LDA+U gives Cd2Al2Se3Te2 [P-3m1] a computed E_g^dir of 0.846 eV.

DFT-HSE06 gives Zr2TiPt3GeSi2 [Imm2] (+0.75% shear strain between [010] and [001]) a computed E_g^dir of 1.871 eV.

DFT-HSE06 predicts that GaBiO4 [Cmmm] has a computed E_g^dir of 1.091 eV.

DFT-HSE06 gives Ga4SnAs2Se [I-42m] a computed E_g^dir of 0.822 eV and a hole conductivity effective mass (directional harmonic mean) of 0.167 mₑ.

DFT-r2SCAN gives Mg2GeSiAs4 [I-42m] (remark: doubtful: the gap is so narrow that the bands may be crossed or inverted) a computed E_g^dir of 0.179 eV.

DFT-HSE06 predicts that Mg5S4Te [I-4m2] has a computed E_g^dir of 2.836 eV and a hole conductivity effective mass (directional harmonic mean) of 0.593 mₑ.

DFT-HSE06 gives BaBiAsO6 [P312] a computed E_g^dir of 3.256 eV.

DD-r²SCANH predicts that SrCd2O3 [Immm] has a computed E_g^dir of 2.723 eV.

DD-RSH-CAM predicts that CuPS3 [P42/mnm] (at 2 GPa) has a computed E_g^dir of 2.829 eV. Experiment gives CuPS3 (P42/mnm) at ambient pressure a band gap of 2.2 eV (298 K, UV-vis diffuse reflectance).

DFT-HSE06 gives ordered Sn0.5Si0.5HfO4 [P2/m] (constrained to the SnGe2SiO8 lattice) a computed E_g^dir of 4.957 eV.

HSE06+D3(BJ) gives GeP [R3m] (on the lattice of SiP) (remark: doubtful) a computed E_g^dir of 2.624 eV. Measurements on unstrained GeP (C2/m) find a band gap of 0.9 eV.

DFT-HSE06 predicts that ordered Hg0.25Cd0.75Te [Amm2] (constrained to the HgZn3Te4 lattice) has a computed E_g^dir of 1.380 eV. As measured, Hg0.25Cd0.75Te (alloy, F-43m) has an optical gap of 1.15 eV (film, electrodeposited as x = 0.72, annealed at 300 C with Hg loss, optical absorption).

r²SCANh gives Al4PAs2Sb [I-4] (on the lattice of Ga4PAs2Sb) a computed E_g^dir of 1.890 eV.

mBJ predicts that ordered Sn0.2Si0.4Ge0.4 [Cm] (at 0.5 GPa) has a computed E_g^dir of 0.961 eV.

PBE0 predicts that Li2O [Fm-3m] has a computed E_g^dir of 7.883 eV.

PBE0 predicts that Ca2LaTaO6 [R-3] (+1.6% biaxial strain in (0001), no Poisson relaxation) has a computed E_g^dir of 6.026 eV.

mBJ gives α-CdP2 ((001) in-plane biaxial strain of +1.2%) a computed E_g^dir of 2.386 eV. Experimentally, unstrained CdP2 (P43212) has a band gap of 2.02 eV (single crystal, 293 K).

DFT-PBEsol gives PbCd5Te6 [R3] a computed E_g^dir of 0.933 eV.

r²SCAN0 gives GaAs [P4_2/mnm] a computed E_g^dir of 2.236 eV. As measured, GaAs (zincblende, F-43m) has a band gap of 1.42 eV (298 K).

DD-r²SCANH predicts that ordered In0.5Al0.5N [Pmn2_1] (uniaxial strain ε = -0.8% along [010]) has a computed E_g^dir of 2.588 eV. When In0.5Al0.5N (alloy, wurtzite, P63mc) is measured, the optical gap is 2.56 eV (film, sputtered on sapphire, degenerate n-type 10^20-10^21 cm-3, Burstein-Moss shifted).

RS-DDH predicts that Zn2Mg2SeTe3 [R3m] (+2% uniaxial strain along [11-20], other dimensions held) has a computed E_g^dir of 2.396 eV.

DFT (LDA) gives alpha-BeO a computed E_g^dir of 7.624 eV. Measurements on it find a band gap of 10.6 eV (wurtzite).

GW (G₀W₀@r²SCAN) predicts that BaSrInAsO6 [F-43m] has a computed E_g^dir of 2.181 eV.

evGW@r²SCAN predicts that LiBiS2 [R-3m] (-1.5% biaxial strain in the (0001) plane) has a computed E_g^dir of 2.320 eV.

DFT-HSE06 predicts that MgCN2 [P6_3/mmc] (uniaxial strain ε = -1.2% along [1-100]) has a computed E_g^dir of 5.371 eV, a strain energy per atom of 0.748 meV/atom and a longitudinal stress in uniaxial tension (+) or compression (−) of -1.658 GPa.

DFT-r2SCAN predicts that ordered Mg0.6Zn0.4O [R-3m] (+1.6% biaxial strain in (0001), no Poisson relaxation) has a computed E_g^dir of 3.442 eV.

DFT (LDA) gives NaHSe [R3m] a computed E_g^dir of 2.387 eV.

DFT-HSE06 gives Na2CuAg3Cl6 [C2] a computed E_g^dir of 2.706 eV.

CAM-B3LYP predicts that ordered Cu2HgSi0.5Ge0.5S4 [Pm] (uniaxial strain ε = +1% along [100]) has a computed E_g^dir of 4.268 eV.

DFT-HSE06 predicts that CsKZrF6 [P312] (-3% biaxial strain in the (10-10) plane) has a computed E_g^dir of 8.908 eV.

DFT (LDA) gives ordered GaTe0.75Se0.25 [P3m1] (+1.5% [0001]/[11-20] shear strain) (remark: doubtful: the gap is so narrow that the bands may be crossed or inverted) a computed E_g^dir of 0.245 eV.

DD-RSH-CAM predicts that Mg4TaNbN6 [Cm] (at 10 GPa) has a computed E_g^dir of 3.349 eV.